DFT results

trigonal Ba2(BO3)Br in P-3m1, No. 164 / an estimate of Ce³⁺'s light (r²SCAN+U ΔSCF and a learned potential's force constants, scaled to measurement) / estimated energy of Ce³⁺'s 5d-4f emission 3.54 eV
rhombohedral SrTi(BO3)2 in R-3, No. 148 / HSE06 hybrid DFT / calculated band gap 4.86 eV